Co3CuTaW (R3m)
functional: HSE06
average volume per atom: 13.1 Å^3/atom

C18H4Cl4As4S4 (P-1), -3% strain applied along the [001] axis
functional: r2SCAN+D3(BJ)
average volume per atom: 15.8 Å^3/atom

Be3Mg3Se5Te (P3m1)
functional: TM
average volume per atom: 22.2 Å^3/atom

CoNiPdSi6 (Imm2)
functional: r2SCAN
average volume per atom: 13.6 Å^3/atom

CGa2GeV4 (P-3m1)
functional: PBEsol
average volume per atom: 12.9 Å^3/atom

BiFS (P3m1)
functional: BLYP+D3
average volume per atom: 22.4 Å^3/atom

AlAgF6 (R-3)
functional: AM05
average volume per atom: 11.9 Å^3/atom

AgIn3Sb3 (I4mm), at 1.5 GPa
functional: BEEF-vdW
average volume per atom: 26.1 Å^3/atom

C8H10N2O3 (Cc), at 8 gigapascals
functional: r2SCAN+D3(BJ)
average volume per atom: 7.0 Å^3/atom
experimental value: C8H10N2O3 (Cc) at ambient pressure: volume = 10.17 Å³/atom (223 K, diffraction)

AuNiSr2 (P63/mmc)
functional: vdW-DF2
average volume per atom: 34.6 Å^3/atom

Ca4Ir2NiPtN4 (Fmmm)
functional: r2SCAN
average volume per atom: 16.3 Å^3/atom

alpha-CTa2 (P-3m1), at 5 gigapascals
functional: r2SCAN
average volume per atom: 13.6 Å^3/atom
experimental value: CTa2 (P-3m1) at ambient pressure: volume = 13.77 Å³/atom (293 K, diffraction)

Al9Cr2 (P21/c)
functional: SevenNet-0 (machine-learned potential)
average volume per atom: 15.4 Å^3/atom

helium (Fm-3m)
functional: r2SCAN+D3(BJ)
remark: doubtful: two programs disagree under rVV10
average volume per atom: 40.2 Å^3/atom

Cr7Ta (I4/mmm), at 6 gigapascals
functional: MACE-MPA-0 (machine-learned potential)
average volume per atom: 12.4 Å^3/atom

CoFeInTi (F-43m)
functional: r2SCAN
average volume per atom: 13.6 Å^3/atom

CMo10Si6 (P-31m)
functional: r2SCAN
average volume per atom: 13.8 Å^3/atom

Y2Ga4ScAlN8 (Amm2), -1% uniaxial strain along [001]
functional: r2SCAN
average volume per atom: 13.1 Å^3/atom

AgCoW2 (Pmm2), at 4 gigapascals
functional: EAM (force field)
average volume per atom: 15.6 Å^3/atom

Ta (Im-3m), -0.5% biaxial strain in the (111) plane
functional: r2SCAN
average volume per atom: 18.0 Å^3/atom
experimental value: unstrained Ta (Im-3m): volume = 18.01 Å³/atom (diffraction)

ordered Cs0.5Rb0.5LaO2 (P-6m2), -3% strain applied along the [1-100] axis
functional: PBEsol
average volume per atom: 19.6 Å^3/atom

W4Mo3 (R-3m), -1.2% biaxial strain in the (0001) plane
functional: r2SCAN
average volume per atom: 15.6 Å^3/atom

Y2Re2CSi2 (C2/m), at 12 GPa
functional: r2SCAN
average volume per atom: 16.0 Å^3/atom

Cu2NiTi (P21/m), under biaxial strain of -1% in the (001) plane
functional: PBEsol
average volume per atom: 12.1 Å^3/atom

ZrTeClI (R3m)
functional: r2SCAN+D3(BJ)
average volume per atom: 30.6 Å^3/atom

BaP10Si7 (P1), under biaxial strain of -0.8% in the (001) plane
functional: PET-OMat-S (machine-learned potential)
average volume per atom: 20.5 Å^3/atom

Cu2MgY (P63/mmc)
functional: MACE-MPA-0 (machine-learned potential)
average volume per atom: 19.0 Å^3/atom

Zn4HgSeTe4 (P1), +2.4% biaxial strain in the (001) plane
functional: Stillinger-Weber (force field)
average volume per atom: 28.8 Å^3/atom

Nb8Pb (I4/mmm)
functional: HSE06
average volume per atom: 18.5 Å^3/atom

Fe8Ge4Li3Zn (I4/mmm)
functional: GAM
remark: doubtful
average volume per atom: 13.1 Å^3/atom

samarium oxyfluoride (P4/nmm)
functional: PBEsol
average volume per atom: 12.3 Å^3/atom

InGaWO6 (P-31c)
functional: PET-OMat-S+D3(BJ) (machine-learned potential)
average volume per atom: 11.7 Å^3/atom